FeB-type TiSi (Pnma) | DFT (PBE) | volume per atom: 14.9 Å³/atom
BaCa$_{2}$F$_{6}$ (C2/m) | PET-MAD-S 1.6+D3(BJ) (machine-learned potential) | volume per atom: 15.3 Å³/atom
cubic SrTiO3 (Pm-3m) | rigid-ion Morse (force field) | volume per atom: 12.1 Å³/atom; vs observed: volume = 11.85 Å³/atom (diffraction)
vacancy-ordered double perovskite rubidium hexaiodoplatinate | SevenNet-0+D3(BJ) (machine-learned potential) | volume per atom: 38.0 Å³/atom; vs observed: volume = 39.20 Å³/atom (diffraction)
HfTa$_{3}$O$_{8}$ (C2/m) | optB88-vdW | volume per atom: 12.1 Å³/atom
Al2Ga2PAs2Sb (Cm) | DFT (PBEsol) | volume per atom: 23.5 Å³/atom
MgHfN2 (I-42d) | PET-OMat-S (machine-learned potential) | volume per atom: 14.3 Å³/atom
TiVO$_{4}$ (P-42$_{1}$m) | MACE-MPA-0 (machine-learned potential) | volume per atom: 10.5 Å³/atom
trititanium aluminide (P6$_{3}$/mmc) | MACE-MPA-0 (machine-learned potential) | volume per atom: 16.6 Å³/atom; vs observed: volume = 16.72 Å³/atom (300 K, diffraction)
Ti$_{2}$CuAl$_{3}$ (Cm) | SevenNet-0 (machine-learned potential) | volume per atom: 15.3 Å³/atom
Ti2VC3 (Immm) | PET-OMat-S (machine-learned potential) | volume per atom: 9.8 Å³/atom
cadmium sulfate (Cmcm) | DFT (r2SCAN) | volume per atom: 12.2 Å³/atom; vs observed: CdSO4 (Pmn21): volume = 12.12 Å³/atom (diffraction)